{"formula": "half-Heusler SnCoTi", "xc": "PBE", "enthalpy of formation [eV per atom]": -0.32}
{"formula": "spinel Co₂ZnO₄", "xc": "vdW-DF3-opt2", "enthalpy of formation [eV per atom]": -1.41}
{"formula": "paraelectric SbSI", "xc": "r2SCAN+rVV10", "theoretical smallest direct gap [eV]": 1.96, "expt.": "smallest direct gap = 1.88 eV (paraelectric, along c, 298 K, E parallel to c, absorption edge)"}
{"formula": "rock-salt LiCl", "xc": "PBE+D3", "P-wave velocity [km s⁻¹]": 5.72, "transverse speed of sound [km s⁻¹]": 3.43, "Debye temperature [K]": 449, "expt.": "longitudinal speed of sound = 5.273 km/s (rock salt, 295 K, Hill average of single-crystal constants, ultrasonic pulse), transverse speed of sound = 3.06 km/s (at 298 K), Debye temperature = 420 K (from measurements near half the Debye temperature)"}
{"formula": "B4C", "sg": "Cm", "xc": "LDA", "bulk modulus K [GPa]": 254, "expt.": "B4C (rhombohedral boron carbide, R-3m): bulk modulus = 233.3 GPa (ceramic, 300 K, resonant ultrasound spectroscopy)"}
{"formula": "L12 Pt₃Tm", "xc": "MS2", "enthalpy of formation [eV per atom]": -1.07, "expt.": "formation enthalpy = -364 kJ/mol (give or take 0.022, by direct synthesis calorimetry)"}
{"formula": "phenacite-type MoLi₂O₄", "xc": "BLYP", "enthalpy of formation [eV per atom]": -2.40, "expt.": "formation enthalpy = -1520 kJ/mol (298.15 K, National Bureau of Standards evaluation of thermochemical measurements)"}
{"formula": "ilmenite (TiFeO₃)", "xc": "PBE+U", "bulk modulus K [GPa]": 162, "expt.": "bulk modulus = 177 GPa (high-pressure X-ray diffraction)"}
{"formula": "X2-Y₂SiO₅", "sg": "C2/c, #15", "case": "r2SCAN+rVV10 optimized structure", "xc": "r²SCAN", "high-frequency relative permittivity": 3.32, "expt.": "electronic permittivity = 3.12 (middle principal value, infrared generalized ellipsometry)"}
{"formula": "rock-salt SrSe", "sg": "Fm3̄m, #225", "xc": "B3LYP", "static εr": 11.3, "expt.": "static permittivity = 8.5"}
{"formula": "Gd₂Ba₃P₄S₁₆", "sg": "Pbcn, #60", "xc": "vdW-DF3-opt2", "Gd spin moment [Bohr magnetons]": 6.89}
{"formula": "InBiBa₂Se₅", "sg": "Cmc2₁, #36", "xc": "r2SCAN+D4", "V/N [Å3/atom]": 30.6, "expt.": "volume = 30.29 Å³/atom (293 K, diffraction)"}
{"formula": "kesterite-type SnZnCu₂S₄", "xc": "r2SCANh", "theoretical smallest direct gap [eV]": 1.22}
{"formula": "ZrSeS", "sg": "P3m1", "xc": "rev-vdW-DF2", "enthalpy of formation [eV per atom]": -1.50}
{"formula": "MnCsBr₃", "sg": "P6₃/mmc, #194", "xc": "HSE06", "V/N [Å3/atom]": 34.6, "expt.": "volume = 32.76 Å³/atom (diffraction)"}
{"formula": "CaMn2O4", "sg": "Pbcm", "xc": "r2SCAN+D3", "cell length a [Å]": 3.146, "b lattice parameter [Å]": 9.897, "length of lattice vector c [Å]": 9.649, "expt.": "a = 3.127, b = 9.899, c = 9.627 Å (2 K, diffraction, on the paper's own axes)"}